monoclinic AsF5H2Te [P21] was studied in GW (G₀W₀@PBE) (remark: doubtful: the cells may differ in a second way, such as a distortion that only some of them made, so their differences needn't come from the stated change), where its computed band gap equals 6.12 eV. orthorhombic AgAuCl5FRb2 [Fmm2] (at the lattice parameters of Cs2AgAuCl5F) was studied in DFT-r2SCAN, where its computed band gap equals 0.81 eV. Co6Li2CdSi3 [Cmmm] (on the lattice of Co6Zn2CdSi3) was studied in DFT-HSE06, where its computed band gap equals 0.00 eV. rhombohedral Hf2MnNi3 [R-3m] was studied in PBEsol+DMFT, where its computed band gap equals 0.00 eV. trigonal MoSe2Te2Zr [P-3m1] (at the lattice parameters of HfZrSe2Te2) was studied in DFT-HSE06, where its computed band gap equals 0.00 eV. Within DFT-r2SCAN, tetragonal CoPtTi4 [P4/mmm] is found to have a computed band gap of 0.00 eV. Within PBEsol+DMFT, tetragonal CoLaPSi [P4/nmm] (at the lattice parameters of LaIrSiP) is found to have a computed band gap of 0.00 eV. orthorhombic ErISe [Pmmn] (biaxial ε_∥ = +0.5%, (001) plane) was studied in r2SCAN+D3(BJ) (remark: not the ground state), where its computed band gap equals 0.24 eV. Within HSE06+D3(BJ), As2S3 [P21/m] (on the lattice of Sb2S3) is found to have a computed band gap of 1.02 eV. When unstrained As2S3 (monoclinic alpha (orpiment), P21/c) is measured, the band gap is 2.7 eV (optical absorption). monoclinic CdHgS4Zn2 [Pm] (at the lattice parameters of CdHgZn2Se4) was studied in WC, where its computed band gap equals 0.53 eV. monoclinic Au4Ba3In2 [C2/m] (uniaxially strained by -0.8% along [010]) was studied in DFT-r2SCAN, where its computed band gap equals 0.00 eV. Within TPSS, bcc iron is found to have a computed band gap of 0.00 eV. When it is measured, the band gap is 0 eV (a metal, no gap). Within DFT-HSE06, tetragonal IrV7 [I4/mmm] is found to have a computed band gap of 0.00 eV. Within r2SCAN+D3(BJ)-ATM, triclinic C18H12ClN3O3 [P-1] is found to have a computed band gap of 2.35 eV. MgZnSe2 [P3m1] (+3% uniaxial strain along [0001]) was studied in HSE06@PBE, where its computed band gap equals 2.51 eV. PuAu5 [P6/mmm] was studied in DFT-HSE06, where its computed band gap equals 0.00 eV. monoclinic CoCu3Ni4 [P2/m] (+2% biaxial strain in (001), no Poisson relaxation) was studied in HISS, where its computed band gap equals 0.00 eV. Within DFT-HSE06, tetragonal Hf5Sb4 [I4/m] (at the lattice parameters of Hf5Bi4) is found to have a computed band gap of 0.00 eV. Within optB86b-vdW, orthorhombic AuCu4Mg3Zn [Fmm2] is found to have a computed band gap of 0.00 eV. tetragonal ditungsten boride [I4/mcm] (strained +5.4% in shear between [001] and [100]) was studied in DFT-HSE06, where its computed band gap equals 0.00 eV. Experimentally, unstrained W2B (I4/mcm) has a band gap of 0 eV (a metal, no gap). Within DFT-HSE06, 2H-CuAlO2 [P63/mmc] (+2.4% uniaxial strain along [11-20]) is found to have a computed band gap of 3.46 eV. Within revM11, monoclinic S2Sc [C2/m] is found to have a computed band gap of 7.36 eV. orthorhombic La3Rh4Sn4 [Immm] was studied in vdW-DF-cx, where its computed band gap equals 0.00 eV. Within DFT-HSE06, okayamalite (B2Ca2O7Si) (uniaxially strained by +2% along [100]) is found to have a computed band gap of 7.58 eV.